First-principles data

Q: What does rev-vdW-DF2 give for In2CF2 in R-3m, no. 166?
A: The volume is 15 Å³ per atom.

Task: estimate the rMS-RPBEl result for ZnCo2W in P4/mmm, no. 123 (under biaxial strain of -0.8% in the (001) plane).
Answer: volume 12 Å³ per atom

Task: estimate the r2SCAN+rVV10 result for Y4SnS7 in P-3m1, no. 164.
Answer: volume 25 Å³ per atom

Task: estimate the DFT-PBEsol result for PbZrSn2O6 in P4mm, no. 99 (under an applied pressure of 7.5 GPa).
Answer: volume 13 Å³ per atom

Task: estimate the DFT-r2SCAN result for In7Pd3 in Im-3m, no. 229 (under uniaxial strain of -1.2% in the [001] direction).
Answer: volume 21 Å³ per atom

Task: estimate the r2SCAN+D3(BJ) result for C22H17N in C2, no. 5 (under an applied pressure of 3 GPa).
Answer: volume 8 Å³ per atom
Experimentally, C22H17N (C2) at ambient pressure has a volume of 9.67 Å³/atom (133 K, diffraction).

Task: estimate the DFT-r2SCAN result for η-TiNi3 in P63/mmc.
Answer: volume 11 Å³ per atom
Experimentally, it has a volume of 11.67 Å³/atom (diffraction).

Q: What does PET-OMAD-S (machine-learned potential) give for magnesium acetylide in P42/mnm, no. 136 (under biaxial strain of -0.8% in the (001) plane)?
A: The volume is 13 Å³ per atom.

Task: estimate the MACE-MPA-0+D3(BJ) (machine-learned potential) result for WMo3Se8 in P-6m2 (-1% biaxial strain in the (0001) plane).
Answer: volume 20 Å³ per atom

Task: estimate the DFT-r2SCAN result for Zn4Si3GeO12 in P-1, no. 2 (under an applied pressure of 2.5 GPa).
Answer: volume 8 Å³ per atom

Q: What does HSE06+D3 give for CdSbO2F in P21/m, no. 11?
A: The volume is 16 Å³ per atom.

Q: What does DFT-r2SCAN give for SnRh2Cr in Fm-3m, no. 225?
A: The volume is 15 Å³ per atom.